Simulation summary

Crystal & Space group & Case & Functional & Remark & Result & experiment \\
\hline
B1 lead telluride & - & - & DFT (PBEsol) & - & calculated direct band gap 0.646 eV & smallest direct gap = 0.32 eV (rocksalt, 300 K, direct) \\
TiHf$_{2}$O$_{6}$ & No. 71 & under 4 GPa pressure & DFT (PBEsol) & - & V/N 10 Å³/atom & - \\
cobalt monogermanide & No. 62 & - & PET-OMat-S (machine-learned potential) & - & heat of formation -0.2 eV atom⁻¹ & - \\
defect chalcopyrite mercury thiogallate & - & - & PBE+D3(BJ) & doubtful: it includes the strain energy of another functional's geometry & heat of formation -0.6 eV atom⁻¹ & - \\
cadmoselite (cadmium selenide) & - & +2% uniaxial deformation along [0001], cell otherwise fixed & DFT (PBEsol) & - & average nearest-neighbor distance 2.645 Å; smallest first-neighbour distance of cadmium 2.645 Å; longest Cd bond length in the first coordination shell 2.658 Å & - \\
CdMn2ZnSe4 & Pm & - & DFT (PBE) & not the ground state & highest spin magnetic moment among all atomic sites 4.335 Bohr magnetons & - \\
niobium phosphide & No. 109 & biaxial ε$_{∥}$ = -3%, (001) plane & MACE-MPA-0 (machine-learned potential) & without LO-TO splitting & top zone-centre optical mode 314 cm-1 & unstrained NbP (non-centrosymmetric body-centred tetragonal (NbAs type), I41md): highest zone-centre phonon = 389.2 cm⁻¹ (single crystal, 300 K, polarized micro-Raman) \\
HfSi$_{3}$C$_{2}$Ge$_{2}$ & No. 38 & - & PET-OMat-S (machine-learned potential) & - & V/N 17 Å³/atom & - \\